{"formula": "Mn3Sn", "sg": "Pm-3n", "xc": "SevenNet-0 (machine-learned potential)", "remark": "not the ground state", "atomic volume [Å³/atom]": 14.1, "lab value": "Mn3Sn (P63/mmc): volume = 15.77 Å³/atom (diffraction)"}
{"formula": "CsKNH5", "sg": "Cm", "xc": "HSE06", "atomic volume [Å³/atom]": 18.7}
{"formula": "NbWMo", "sg": "C2/m", "case": "at 4 GPa", "xc": "r2SCAN", "atomic volume [Å³/atom]": 16.2}
{"formula": "NbSnS₂Se₂", "sg": "R3m, No. 160", "case": "at 3 GPa", "xc": "rev-vdW-DF2", "atomic volume [Å³/atom]": 20.7}
{"formula": "Zr₄FeAl₂O", "sg": "P3̄m1, No. 164", "xc": "SevenNet-l3i5 (machine-learned potential)", "atomic volume [Å³/atom]": 17.7}
{"formula": "Rb3KCa2Pb2", "sg": "Pm", "xc": "r2SCAN", "atomic volume [Å³/atom]": 52.2}
{"formula": "In₇P₄As₃", "sg": "R3m, No. 160", "case": "R3m order with 29% unlike pairs", "xc": "r2SCAN", "atomic volume [Å³/atom]": 26.9}
{"formula": "CuFeP₂", "sg": "P2₁/m, No. 11", "xc": "PET-OMat-S (machine-learned potential)", "atomic volume [Å³/atom]": 12.6}
{"formula": "In₃GaTe₂S₂", "sg": "F222, No. 22", "case": "at 1.5 GPa", "xc": "PBEsol", "remark": "doubtful: the k-mesh, or the interpolation on it, may be too coarse", "atomic volume [Å³/atom]": 25.3}
{"formula": "CsHI₂", "sg": "I4/mcm, No. 140", "case": "-0.5% uniaxial strain along [100]", "xc": "LDA", "atomic volume [Å³/atom]": 37.5}
{"formula": "CaC₂", "sg": "P1̄, No. 2", "case": "started as P-1 (form 2)", "xc": "PET-MAD-S 1.6 (machine-learned potential)", "remark": "doubtful", "atomic volume [Å³/atom]": 16.6, "lab value": "CaC2 (Pn-3m): volume = 15.68 Å³/atom (diffraction)"}
{"formula": "2H-WTe₂", "sg": "P6₃/mmc, No. 194", "case": "-0.75% uniaxial strain along [11-20]", "xc": "rev-vdW-DF2", "atomic volume [Å³/atom]": 25.3}
{"formula": "Hf₄RuRh", "sg": "P4/mmm, No. 123", "xc": "MS-B86bl", "atomic volume [Å³/atom]": 18.3}
{"formula": "Ru2NiCu5", "sg": "C2/m", "xc": "PBEsol", "atomic volume [Å³/atom]": 12.0}
{"formula": "Ba3CaAg4Se2Te2F4", "sg": "I4mm", "case": "+2.4% biaxial strain in the (001) plane", "xc": "SCAN+rVV10", "atomic volume [Å³/atom]": 22.5}
{"formula": "Lu2S2Te", "sg": "P-3m1", "xc": "r2SCANh", "atomic volume [Å³/atom]": 25.3}
{"formula": "Zr₄PbC₂Se", "sg": "P6̄m2, No. 187", "xc": "r2SCAN", "atomic volume [Å³/atom]": 17.6}
{"formula": "beta-NiMn", "case": "-2% uniaxial strain along [001]", "xc": "PET-OMat-S (machine-learned potential)", "atomic volume [Å³/atom]": 12.3, "lab value": "unstrained NiMn (Pm-3m): volume = 13.23 Å³/atom (diffraction)"}
{"formula": "α-KrF2", "sg": "I4/mmm", "case": "at 0.5 GPa", "xc": "rev-vdW-DF2", "atomic volume [Å³/atom]": 17.9}
{"formula": "1T-VSe₂", "case": "at 1 GPa", "xc": "r2SCAN+D3(BJ)", "atomic volume [Å³/atom]": 19.8}
{"formula": "ErZrCo2", "sg": "Fm-3m", "case": "-1.5% biaxial strain in the (110) plane", "xc": "PBEsol", "atomic volume [Å³/atom]": 15.9}
{"formula": "FeSi-type PtAl", "xc": "HSE06", "atomic volume [Å³/atom]": 14.5}
{"formula": "ZrNbW", "sg": "Imma", "xc": "r2SCAN", "atomic volume [Å³/atom]": 19.3}
{"formula": "Mo₂ReS₄Se₂", "sg": "Cm, No. 8", "case": "at 4 GPa", "xc": "r2SCAN+D3(BJ)", "atomic volume [Å³/atom]": 17.4}
{"formula": "1T-PdSe2", "sg": "P-3m1", "case": "+2.4% uniaxial strain along [0001]", "xc": "PBEsol", "atomic volume [Å³/atom]": 19.4, "lab value": "unstrained PdSe2 (Pbca): volume = 21.20 Å³/atom (diffraction)"}
{"formula": "PbGeAs₂", "sg": "I4̄2d, No. 122", "xc": "r2SCAN", "atomic volume [Å³/atom]": 26.5}
{"formula": "UFeAl", "sg": "P-62m", "xc": "PET-OMat-S (machine-learned potential)", "atomic volume [Å³/atom]": 16.4}
{"formula": "ordered Si₀.₅Sn₀.₅", "sg": "P6₃mc, No. 186", "case": "+3% biaxial strain in the (0001) plane", "xc": "GFN1-xTB (tight binding)", "atomic volume [Å³/atom]": 28.6}
{"formula": "UGeS", "sg": "I4/mmm, No. 139", "xc": "LDA", "atomic volume [Å³/atom]": 18.2, "lab value": "UGeS (P4/nmm): volume = 20.11 Å³/atom (diffraction)"}
{"formula": "B₄NP₂As", "sg": "P3m1, No. 156", "xc": "GFN1-xTB (tight binding)", "atomic volume [Å³/atom]": 10.8}
{"formula": "BiSeI", "sg": "P2₁/m, No. 11", "xc": "SevenNet-l3i5+D3(BJ) (machine-learned potential)", "atomic volume [Å³/atom]": 34.7, "lab value": "BiSeI (Pnma): volume = 32.34 Å³/atom (293 K, diffraction)"}
{"formula": "Ag₅F₄Cl", "sg": "I4/m, No. 87", "xc": "r2SCAN", "atomic volume [Å³/atom]": 15.9}